{"formula": "melilite-type Sr2MgSi2O7", "case": "on the r2SCAN structure", "xc": "PBEsol-1/2", "calculated E_gap [eV]": 7.40, "experiment": "optical gap 7.29 eV (powder, 10 K, host exciton peak in synchrotron VUV excitation spectrum)"}
{"formula": "Ca4LaO(BO3)3", "sg": "Cm, monoclinic", "xc": "r2SCAN+rVV10", "enthalpy of formation [eV atom⁻¹]": -3.26}
{"formula": "cubic Cs2AgInCl6", "xc": "RPBE", "mean atomic volume [Å³ per atom]": 33.2, "experiment": "volume 28.68 Å³/atom (213 K, diffraction)"}
{"formula": "strontium iron arsenide (SrFe2As2)", "sg": "I4/mmm, tetragonal", "xc": "r2SCAN", "a-axis lattice constant [Å]": 3.973, "unit-cell parameter c [Å]": 12.663, "experiment": "a = 3.92, c = 12.4 Å (tetragonal, 300 K)"}